Computed values

perovskite potassium tantalate, [111] axis strained uniaxially by -1% / DFT (PBEsol) (remark: without LO-TO splitting) / highest optical phonon frequency at Γ: 537 1/cm; vs observed: unstrained KTaO3 (Pm-3m): highest zone-centre phonon 543 cm⁻¹ (powder, 300 K, infrared reflectivity)
orthorhombic Mg₃MoP₄ [Pmn2₁] / HSE06 hybrid DFT (remark: without LO-TO splitting) / highest optical phonon frequency at Γ: 436 1/cm